Simulation summary

Ru2Ni4AlGe5 [I4/mmm] by SOGGA -> formation energy -0.32 eV/atom
MgHfPd₂ [Fm3̄m], (111)-plane biaxial strain: +3% by AM05 -> minimum optical phonon frequency ω_min at the Γ point (imaginary modes negative) 81.07 cm⁻¹
Be₂CdSSe₂ [Cmc2₁], at the lattice parameters of Be₂ZnSSe₂ by PET-MAD-S 1.6 (machine-learned potential) -> minimum optical phonon frequency ω_min at the Γ point (imaginary modes negative) 59.10 cm⁻¹
Nb₃Ru [Fm3̄m], at a pressure of 15 GPa by DFT-PBEsol -> DOS within ~0.2 eV of E_F 0.501 states/eV per atom, Fermi velocity averaged over the Fermi surface 5.926 10⁵ m/s
Cd₂Pb₂AsP₂Sb [C2] by optB86b-vdW -> DOS within ~0.2 eV of E_F 0.068 states/eV per atom
Pt₅S₃Se₅Te₂ [P3m1], (0001)-plane biaxial strain: -1% by r2SCAN+D3(BJ) -> minimum optical phonon frequency ω_min at the Γ point (imaginary modes negative) 12.91 cm⁻¹
CaAs₂O₆ [C2/m] by PET-MAD-S 1.6 (machine-learned potential) -> volume per atom 14.6 Å³ per atom
magnesium silicide (Mg₂Si) [Fm3̄m], (110)-plane biaxial strain: -1.5% by B3LYP -> calculated VBM–CBM gap 1.08 eV [experiment: unstrained Mg2Si (Fm-3m): band gap 0.77 eV (extrapolated to 0 K)]
CaYTiPt2 [I-4m2] by DFT-PBEsol -> DOS within ~0.2 eV of E_F 0.816 states/eV per atom, Hill-averaged shear modulus G_H 23.49 GPa, VRH Young's modulus 65.27 GPa, C11 121.5 GPa, C12 83.57 GPa, C13 84.67 GPa
SrZrO₂Se [P4mm] by rSCAN -> calculated smallest direct gap 3.213 eV
InGa₃Te₃S [P3m1], at a pressure of 0.5 GPa by HSE06+D3 -> volume per atom 29.2 Å³ per atom
BaZn₂Ge₂ [Fmmm] by DFT-r2SCAN -> volume per atom 21.6 Å³ per atom